Calculated properties

## enargite Cu$_3$AsS$_4$, -1.6% biaxial strain in the (001) plane
PBE results
average volume per atom: 18.3 A^3/atom
measured: unstrained Cu3AsS4 (Pmn21): volume = 18.37 Å³/atom (diffraction)

## Ba4BiSb (I4mm), -1% biaxial strain in the (001) plane
AM05 results
average volume per atom: 41.8 A^3/atom

## orthorhombic SrBiCuO3 (Cmcm)
SevenNet-l3i5 (machine-learned potential) results
average volume per atom: 16.2 A^3/atom

## CuCd intermetallic (Pm$\bar{3}$m)
PBEsol results
average volume per atom: 15.3 A^3/atom

## TiSSe (P$\bar{3}$m1), -1% uniaxial strain along [1-100]
GFN1-xTB (tight binding) results
remark: doubtful: it relaxed to a cell whose proportions differ from the given one's by over 8%
average volume per atom: 18.1 A^3/atom

## Pb$_2$LaNbO$_6$ (lead lanthanum niobium oxide) (Pmm2)
rev-vdW-DF2 results
average volume per atom: 17.4 A^3/atom

## WHfS4 (Cmmm)
PBEsol results
average volume per atom: 20.0 A^3/atom

## In3ScO6 (R3)
PET-MAD-S 1.6 (machine-learned potential) results
average volume per atom: 12.5 A^3/atom